Simulation summary

According to LDA, cubic perovskite CsMgF₃ has a shear modulus (VRH average) of 50.96 GPa, an aggregate Young's modulus Y (VRH) of 128.6 GPa, an elastic constant C11 of 145.9 GPa, an elastic constant C12 of 61.99 GPa and an elastic constant C44 of 58.03 GPa.
At the PBEsol level, Sc4YB2N7 [Cm] (remark: doubtful: it includes the strain energy of another functional's geometry) shows a formation enthalpy of -1.4 eV per atom.
At the MACE-MPA-0 (machine-learned potential) level, TaNb₅N₆ [P6̄] shows a shear modulus (VRH average) of 99.97 GPa, an aggregate Young's modulus Y (VRH) of 272.3 GPa, an elastic constant C11 of 443.7 GPa, an elastic constant C12 of 282.6 GPa, an elastic constant C13 of 238.1 GPa and an elastic constant C33 of 560.3 GPa.
According to PBEsol, KSbS₂ [C2/c] (+2.25% shear, axes [001] and [010]) has a m_h* (harmonic average over directions) of 0.816 mₑ, an E_strained − E_unstrained of 0.291 meV per atom and a shear component of the stress tensor of 0.144 GPa.
According to HSE06@PBE, Pd3Nb2Se8 [Pbam] (-1% biaxial strain in the (001) plane) has a computed lowest direct band-gap energy E_dir of 1.185 eV.
According to r2SCAN, TlGeI₃ [R3m] has a unit-cell edge length a of 8.244 Å, a length of lattice vector c of 11.11 Å, a mass density of 5.013 g cm⁻³ and an average nearest-neighbor distance of 2.891 Å.
At the SevenNet-0 (machine-learned potential) level, FePb₃S₄ [Cmmm] shows a formation enthalpy of -0.3 eV per atom.
At the LDA level, ordered Ta₀.₂₅Nb₀.₇₅N [R3̄m] (at a pressure of 1.5 GPa) shows an average DOS within approximately ±0.2 eV of the Fermi level of 0.453 states/eV per atom.
According to PBEsol, ordered Cd₀.₅Zn₀.₅Se [P4̄m2] (biaxial ε_∥ = +2%, (001) plane) has a m_h* (harmonic average over directions) of 0.179 mₑ, an E_strained − E_unstrained of 3.344 meV per atom and a ⟨σ_∥⟩ (tension positive) of 1.099 GPa.
According to PBE, NdGeSi [Imma] (-4.5% biaxial strain in the (001) plane) has a distance from silicon to the furthest atom in its first coordination sphere of 2.532 Å and a (001) out-of-plane strain of 5.652 %.
At the PBE level, HfTaN₂ [P3̄m1] shows an average DOS within approximately ±0.2 eV of the Fermi level of 0.415 states/eV per atom and a ⟨v_F⟩ of 4.899 10⁵ m/s.
According to PBE+U, Na₁₁Ag₃Mn₂O₉ [P3] has a magnetization M of 0.4 μB per atom.
At the PET-OMat-S (machine-learned potential) level, InGaCuO₄ [R3m] (+1.5% axial strain in the [112̄0] direction) shows a volume per atom of 12 A^3/atom.
According to HSE06, BaPbSn₂O₆ [P4/mmm] has a computed lowest direct band-gap energy E_dir of 3.631 eV.
Experiment gives LiCl (Fm-3m) a band gap of 9.5 eV (rock-salt, approximate). At the HSE06@PBE level, rock-salt LiCl [Fm-3m] shows a computed band gap of 7.8 eV.
According to PBE+D3(BJ), MoSSe [P6̄m2] (biaxial ε_∥ = +2.4%, (0001) plane) has an E_strained − E_unstrained of 15.25 meV per atom and a ⟨σ_∥⟩ (tension positive) of 5.527 GPa.
In experiments on YTaO4 (P2/c), the volume is 12.25 Å³/atom (diffraction). According to SevenNet-l3i5+D3(BJ) (machine-learned potential), YTaO4 [P-4m2] has a volume per atom of 11 A^3/atom.
At the PBEsol level, ordered Nb₀.₅Ta₀.₅Si₀.₅Ge₀.₅ [Pmmm] shows an average DOS within approximately ±0.2 eV of the Fermi level of 0.476 states/eV per atom and a ⟨v_F⟩ of 7.122 10⁵ m/s.
At the PBEsol level, Co3PdPt3 [R3] (on the lattice of Co3PdNi3) shows a magnetization M of 0.8 μB per atom.
According to revTPSS, Pb₂FeNbO₆ [P4/mmm] has a magnetization M of 0.4 μB per atom.
According to rSCAN, HfTi3Si3Ge [Pm] (+2.4% biaxial strain in the (010) plane) has a volume per atom of 16 A^3/atom.
At the HSE06@PBE level, Tl₉Sb₂AsS₉ [P3m1] shows a computed lowest direct band-gap energy E_dir of 2.095 eV.
According to LDA, InFeO₃ [P6₃/mmc] (+5.4% shear, axes [0001] and [112̄0]) has an average DOS within approximately ±0.2 eV of the Fermi level of 0.657 states/eV per atom, a degree of spin polarisation around E_F of -83.85 %, a maximum local spin moment of 2.198 μB, an E_strained − E_unstrained of 9.192 meV per atom and a shear component of the stress tensor of 5.010 GPa.
According to PBEsol, TaTi₃N₄ [Pmm2] has an average DOS within approximately ±0.2 eV of the Fermi level of 0.654 states/eV per atom, a degree of spin polarisation around E_F of 5.85 % and a maximum local spin moment of 0.432 μB.